When zinc-blende SiC is calculated with GLLB-SC, the mean electron mass is 0.30 m_e. In the lab, it shows an electron mass of 0.32 m_e (3C, conductivity).
We ran DFT-PBEsol on NiB (No. 63) (+2% biaxial strain in the (001) plane) and found that its volume is 8 Å³/atom. Measurements on unstrained NiB (Cmcm) find a volume of 8.02 Å³/atom (diffraction).
When ZnCu (No. 227) is calculated with r²SCAN+rVV10, the volume is 12 Å³/atom. Measurements on ZnCu (Pm-3m) find a volume of 12.77 Å³/atom (diffraction).
We ran PET-MAD-S 1.6 (machine-learned potential) on rock-salt ScS (Fm-3m) (+2.4% uniaxial strain along [001]) and found that its volume is 18 Å³/atom. As measured, unstrained ScS (Fm-3m) has a volume of 17.23 Å³/atom (diffraction).
We ran DFT-r2SCAN on SnSb (No. 225) (on the lattice of SnAs) (remark: doubtful) and found that its density of states within about 0.2 eV of the Fermi level is 0.295 states/eV per atom.
We ran DFT (LDA) on ordered Mg0.5Hg0.5Se (No. 115) and found that its bulk modulus is 54 GPa.
When Ti2AlC MAX phase (P63/mmc) (+1.5% biaxial strain in the (0001) plane, other dimensions held) is calculated with DFT-PBE, the density of states within about 0.2 eV of the Fermi level is 0.348 states/eV per atom, the energy relative to the unstrained cell is 6.614 meV/atom and the mean in-plane stress, positive in tension is 5.115 GPa.
We ran DFT-r2SCAN on alpha-Sn (Fd-3m) (+4.5% biaxial strain in the (001) plane) and found that its density is 5.327 g/cm³, its mean distance to the nearest neighbour is 2.891 Å, its shortest distance from Sn to its first shell of neighbours is 2.891 Å, its longest distance from Sn to its first shell of neighbours is 2.891 Å and its strain normal to the (001) plane is -4.334 %. Experiment gives unstrained Sn (α-Sn, Fd-3m) a density of 5765 kg/m³ (274 K).
We ran DFT-r2SCAN on Pd2Si (No. 225) and found that its bulk modulus is 174 GPa.
We ran DFT-r2SCAN on AlAgTi (No. 107) (on the lattice of TiCuAl) and found that its resistivity times mean free path, ρλ (in the basal plane) is 12.45 10⁻¹⁶ Ω m² and its resistivity times mean free path, ρλ (along c) is 11.56 10⁻¹⁶ Ω m².
We ran DFT-PBE on antifluorite Na2Se (at 0.5 GPa) (remark: doubtful) and found that its hole mass (harmonic mean over directions) is 0.764 m_e.
We ran PET-OMAD-S (machine-learned potential) on B3 AlSb (at 0.5 GPa) and found that its volume is 29 Å³/atom. In experiments on AlSb (F-43m) at ambient pressure, the volume is 28.86 Å³/atom (diffraction).